DFT results

monoclinic GaPO₄ (P2₁/c, no. 14); r2SCAN; average volume per atom 13.1 Å³ per atom [experimental value: GaPO4 (P3121): volume 12.74 Å³/atom (293 K, diffraction)]